| Crystal | Symmetry | Case | Theory | Remark | Result | experiment |
|---|---|---|---|---|---|---|
| rhombohedral BiSbSe3 | R3m | -0.5% uniaxial strain parallel to [11-20] | MACE-MPA-0+D3(BJ) (machine-learned potential) | - | volume per atom 27.3 Å^3/atom | - |
| orthorhombic Cu3Ni | Pmmm | (001) biaxial strain, ε = -1.2% | PBE | - | maximum first-shell Cu–neighbour separation r_max 2.629 Å; out-of-plane strain ε⊥ for the (001) orientation 1.199 % | - |
| cubic lanthanum orthoferrite | Pm-3m | - | PBEsol | doubtful | total magnetic moment per atom 0.54 μB/atom | LaFeO3 (orthorhombic perovskite, Pnma): saturation moment per atom 0.0088 μB (single crystal, in a saturating field, weak ferromagnetic moment of canted antiferromagnet) |
| trigonal MnLi2N2 | P-3m1 | uniaxial strain ∥ [1-100]: +1.5%, transverse dimensions constant | LAK | - | total magnetic moment per atom 0.60 μB/atom | - |
| Mo2WNbS5Se3 | - | two-dimensional (2D) nanosheet, biaxial in-plane strain ε = +1% | PET-OMAD-S (machine-learned potential) | - | ΔE vs. the undeformed cell 2.686 meV atom⁻¹; average in-plane stress (tensile positive) 1.407 N/m | - |
| cubic InAl3N4 | Pm-3m | at a pressure of 9 GPa | r2SCAN | - | calculated band gap Eg 2.93 eV | - |
| trigonal AlGa2ScN4 | P3m1 | (0001) biaxial strain, ε = +2.4% | LDA | - | calculated band gap Eg 2.17 eV | - |
| GeBi3SbTe7 | P3m1 | -2.25% biaxial strain in the (0001) plane | GLLB-SC | doubtful | electron band mass 0.14 mₑ | - |
| Au2ZnO4 | I41/amd | - | r2SCAN | - | calculated direct band gap 1.757 eV | - |
| monoclinic Al2Ga3InP6 | Cm | using the InGa3Al2As6 cell parameters | PBE | - | calculated band gap Eg 0.60 eV | - |
| orthorhombic SiGe | Iba2 | - | rSCAN | - | volume per atom 19.7 Å^3/atom | - |
| ZnGeTi2O6 | R3 | - | r²SCANh | - | calculated band gap Eg 2.42 eV | - |
| orthorhombic PbAu2P2 | Cmcm | (010) biaxial strain, ε = +1.5% | PET-OMat-S (machine-learned potential) | - | volume per atom 22.2 Å^3/atom | unstrained PbAu2P2 (Cmcm): volume 20.64 Å³/atom (diffraction) |
| cubic Ga7Pt3 | Im-3m | - | PBEsol | doubtful: it includes the strain energy of another functional's geometry | E_form -0.50 eV atom⁻¹ | - |
| RbCeOSe | Pmm2 | - | PBEsol | - | E_form -1.82 eV atom⁻¹ | - |
| hexagonal silicon diselenide | P63/mmc | - | rSCAN | - | calculated band gap Eg 0.00 eV | SiSe2 (phase not stated): band gap 2.4 eV |